First-principles data

GeSc₅Te₄ (I4/m, No. 87)
functional: HSE06 hybrid DFT
average DOS within approximately ±0.2 eV of the Fermi level: 0.495 states/eV per atom

PdPt₂Ta (Pmmn, No. 59), Zr substitutional on Ta, 1 in every 8 substituted
functional: OFR2
average DOS within approximately ±0.4 eV of the Fermi level: 0.467 states/eV per atom

Cu₂GeS₃(010) surface (Imm2, No. 44), 11.0 Å slab
functional: r2SCAN meta-GGA
remark: doubtful: the gap is so narrow that the bands may be crossed or inverted
calculated E_gap: 0.09 eV
observed: bulk Cu2GeS3 (Cc): band gap = 1.59 eV (exciton photoluminescence)

AsBa₂OPZn₂(010) surface (Cm, No. 8), 6.1 Å slab
functional: DFT (PBEsol)
calculated lowest direct band-gap energy E_dir: 0.753 eV

Al₃Fe₄V (P4/mmm, No. 123), neutral vanadium vacancy, supercell size: 32 atoms
functional: DFT (PBEsol)
remark: doubtful
total spin magnetic moment of the cell: 9.035 μB

Ag₃Ga₃Mg(101̄1) surface (R3̄m, No. 166), 12.6 Å slab
functional: HSEsol
calculated E_gap: 0.00 eV

Mo₅Ta₃ (Im3̄m, No. 229), neutral interstitial H, Ta-rich case, periodic cell with 32 atoms
functional: PET-OMat-S (machine-learned potential)
defect formation enthalpy ΔHf: 0.04 eV

Hf2ZrS2Se4 (C2/m), sheet, 1 layer
functional: HSE06+D3
calculated lowest direct band-gap energy E_dir: 1.493 eV
directional harmonic mean hole mass ⟨1/mh*⟩⁻¹: 0.209 m0